DFT results

1. LiNbF$_{6}$ [P$\bar{3}$1c, No. 163]: optB86b-vdW volume 14.4 Å³ per atom
2. Hf(SeO$_{3}$)$_{2}$ [Pa$\bar{3}$, No. 205]: r²SCAN+rVV10 volume 16.4 Å³ per atom
3. Y$_{5}$Ir$_{4}$Ge$_{10}$ [P4/mbm, No. 127]: DFT-r2SCAN volume 19.1 Å³ per atom
4. Gd$_{2}$Cr$_{3}$O$_{12}$ [C2/c, No. 15]: DFT-r2SCAN volume 13.1 Å³ per atom
5. Bi5O7I [Ibca]: r²SCAN+rVV10 volume 19.1 Å³ per atom [experimental value: volume 19.24 Å³/atom (diffraction)]
6. Li$_{4}$Ta$_{4}$O$_{9}$ [P$\bar{3}$1m, No. 162]: DFT-r2SCAN volume 10.0 Å³ per atom
7. Zn$_{2}$VReO$_{8}$ [C2, No. 5]: DFT-r2SCAN volume 20.2 Å³ per atom
8. Zr$_{2}$Co$_{3}$Al [P4$_{3}$32, No. 212]: DFT-r2SCAN volume 14.7 Å³ per atom
9. Pt$_{13}$Ag$_{13}$B [R3, No. 146]: DFT-r2SCAN volume 15.9 Å³ per atom
10. BiSbO$_{3}$ [Pnma, No. 62]: r²SCAN+D4 volume 17.3 Å³ per atom
11. Pb(CO$_{3}$)$_{2}$ [R$\bar{3}$, No. 148]: DFT-r2SCAN volume 12.6 Å³ per atom
12. ScHfTaNbC4 [P2/m]: DFT-r2SCAN volume 11.7 Å³ per atom